Calculated properties

A sheet of molybdenum ditelluride (MoTe₂) was studied in r2SCAN, where its IP equals 5.02 eV.
Within LDA, a sheet of BiNbSe₄ is found to have a workfunction of 5.75 eV.
Ga₃Al₂As₃Sb₂ (space group R3m) was studied in PET-OMat-S (machine-learned potential), where its lowest zone-centre optic mode frequency (negative when imaginary) equals 37.16 1/cm.
The (110) surface of TiRhCoAl (space group P4mm) (6.4 Å film) was studied in RPBE, where its workfunction equals 4.53 eV.
The (100) surface of Cd3SSeTe (space group Imm2) (6.6 Å film) was studied in PBEsol, where its electron affinity (EA) equals 4.24 eV.
Within LDA, the (10-10) surface of Ta5NbN6 (space group P-62m) (13.5 Å film) is found to have a workfunction of 4.71 eV.
In_Mo in molybdenite (molybdenum disulfide) (space group P6₃/mmc) (1 in 8) was studied in SevenNet-l3i5 (machine-learned potential) (remark: doubtful: it includes the strain energy of another functional's geometry), where its substitutional energy equals 3.60 eV.
A sheet of tungsten disulfide (WS₂) (space group P6₃/mmc) (4 layers) was studied in rev-vdW-DF2, where its orientationally averaged effective hole mass (harmonic average) equals 0.624 m_0.
Within PBEsol, a (112̄0) slab of Si₂CGe (space group R3m) (5.1 Å film) is found to have a workfunction of 4.84 eV.
InGaAl₂O₆ (space group Cm) was studied in PBE+D3(BJ), where its electron band mass equals 0.29 m_0.
Within PET-OMat-S (machine-learned potential), VReSi₄ (space group C2/m) is found to have a G_VRH of 166.3 GPa and a Hill Young's modulus E_H of 393.8 GPa.
Within PBEsol, TaNbC₂ (space group P4/mmm) is found to have a cell volume per atom of 11.0 A^3/atom.
Y_Ca in CrB-type calcium monosilicide (space group Cmcm) (1 in 16) was studied in PET-OMat-S (machine-learned potential), where its substitutional energy equals -0.35 eV.
Within HSE06, In substituting for Sn in ZrSnS2Se2 (space group P3m1) (1 in 4) is found to have a calculated highest occupied to lowest unoccupied eigenvalue gap of 0.000 eV.
A (112̄0) slab of LaAlH₆ (space group R3̄m) (9.7 Å film) was studied in PBEsol, where its electron affinity (EA) equals 3.25 eV.
Cl substituting for Se (next to 3 Hf) in HfSnSe4 (space group P-3m1) (1 in 16) was studied in TPSS (remark: doubtful: it includes the strain energy of another functional's geometry), where its substitutional energy equals -0.25 eV.
A sheet of lithium tetrachlorogallate (LiGaCl₄) (space group C2/m) (1 layer) was studied in PET-OMAD-S+D3(BJ) (machine-learned potential), where its energy of cleavage equals 0.27 J/m^2.
Within HSEsol, V_C⁰ (2-fold site) in rhombohedral boron carbide (60-atom cell) is found to have a calculated widest DOS gap near the Fermi level E_F of 1.033 eV and a calculated highest occupied to lowest unoccupied eigenvalue gap of 1.033 eV. Measurements on undoped B4C (rhombohedral, R-3m) find a band gap of 2.1 eV (298 K, listed as direct).
A (112̄0) slab of SrCaF₄ (space group R3̄m) (5.9 Å film) was studied in HSE06@PBE, where its calculated band gap equals 7.30 eV.
Within PBEsol, ReSTe (space group F4̄3m) is found to have a lattice constant a of 10.04 Å. Measurements on it find a = 10.057 Å (diffraction).
Within PBEsol, the (11-20) surface of K4ZnAs2 (space group R-3m) (14.2 Å film) is found to have a nearest-neighbor distance averaged over all atoms of 2.840 Å, a vertical distance between the film's topmost and bottommost nuclei of 11.41 Å and a separation of the closest pair of atoms of 2.288 Å.
Within PBEsol, ScGaN₂ (space group Pmmn) is found to have a cell volume per atom of 10.3 A^3/atom.
A neutral Hg-on-Mg antisite in MgCdHgSe3 (space group P3m1) (24-atom cell, from the pure elements) was studied in PET-OMat-S (machine-learned potential), where its ΔE_f equals 2.14 eV.
Within PBE+D3(BJ), a sheet of CdI2-type MgBr2 (space group P-3m1) (1 layer) is found to have an IP of 7.32 eV.